formula, space group, system, method, remark, atomic volume [Å³ per atom], observed
Mn3Fe3Ge2, R-3m, -, DFT-PBEsol, doubtful, 11.2, -
In₄NP₂As, R3m, -, PET-OMat-S (machine-learned potential), -, 24.5, -
CdHgPBr, Pmm2, uniaxially strained by +0.5% along [010], DFT-PBEsol, -, 29.2, -
Ca3Hg2, P4/mbm, -, CHGNet 0.3.0 (machine-learned potential), -, 30.9, -
Al₄SbPAs₂, Pm, -, DFT-PBE, -, 24.4, -
CsCl-type nitinol, -, -, CHGNet 0.3.0 (machine-learned potential), -, 13.6, TiNi (P21/m): volume 13.64 Å³/atom (diffraction)
BiTe, P-3m1, -, PET-OMAD-S+D3(BJ) (machine-learned potential), -, 31.6, volume 33.89 Å³/atom (diffraction)
Mg₂HfGeO₆, R3, -, AM05, -, 10.7, -
HfZrTiN₃, P3m1, -0.8% isotropic strain within the (0001) plane, MACE-MPA-0 (machine-learned potential), -, 11.1, -
Ag₂In₂SSe₃, C2, -, DFT-PBE, -, 28.7, -
rock-salt silicon carbide, Fm-3m, -, DFT (LDA), -, 8.0, SiC (R3m): volume 10.35 Å³/atom (diffraction)
cobalt disilicide (CoSi₂), I4/mmm, -, PET-OMat-S (machine-learned potential), -, 12.1, CoSi2 (Fm-3m): volume 12.87 Å³/atom (diffraction)